{"formula": "PtS2", "sg": "Pbca", "case": "sheet, 1 layer", "xc": "hybrid DFT (HSE06)", "calculated minimum direct band gap [eV]": 3.044}
{"formula": "SnGe₂Se₂Te(110) surface", "sg": "Cmc2₁, No. 36", "case": "11.4-Å-thick slab", "xc": "TPSS", "calculated minimum direct band gap [eV]": 1.117}
{"formula": "KAuS3", "sg": "C2/c", "xc": "hybrid DFT (HSE06)", "calculated minimum direct band gap [eV]": 3.020}
{"formula": "Na2ZnSiSe4", "sg": "I-4", "case": "(100) surface, 13.3 Å film", "xc": "DFT (r2SCAN)", "calculated minimum direct band gap [eV]": 2.823}
{"formula": "ZnCaAsCl", "sg": "R3̄m, No. 166", "case": "two-dimensional structure, 1 layer thick", "xc": "HSEsol", "calculated minimum direct band gap [eV]": 1.744, "orientationally averaged effective hole mass (harmonic average) [m0]": 0.219}
{"formula": "ordered Mg₀.₅Hg₀.₅S", "sg": "Pna2₁, No. 33", "xc": "DFT-PBEsol", "calculated minimum direct band gap [eV]": 1.327}
{"formula": "HgLiKF₆(112̄0) surface", "sg": "P312, No. 149", "case": "8.1-Å-thick slab", "xc": "hybrid DFT (HSE06)", "remark": "doubtful: the cells may differ in a second way, such as a distortion that only some of them made, so their differences needn't come from the stated change", "calculated minimum direct band gap [eV]": 0.695}
{"formula": "GaAl4As5", "sg": "I-4m2", "case": "(100) surface, 8.0 Å film", "xc": "hybrid DFT (HSE06)", "calculated minimum direct band gap [eV]": 2.297}
{"formula": "Mg2CdHgSe4", "sg": "P3m1", "case": "(11-20) surface, 8.6 Å film", "xc": "DFT (LDA)", "calculated minimum direct band gap [eV]": 1.497}
{"formula": "InAgSe₂", "sg": "Pna2₁, No. 33", "xc": "HSEsol", "calculated minimum direct band gap [eV]": 0.965, "measured": "InAgSe2 (I-42d): band gap = 1.2 eV (powder, optical band gap)"}
{"formula": "HfIn₂O₅", "case": "slab model of the (001) surface, about 11 Å thick, orientation given in the ordered crystal's axes, with gallium in place of the outermost indium", "xc": "DFT (r2SCAN)", "calculated minimum direct band gap [eV]": 2.782}
{"formula": "CsSnBi", "sg": "P63mc", "case": "(10-10) surface, 4.0 Å film", "xc": "N12", "calculated minimum direct band gap [eV]": 0.368}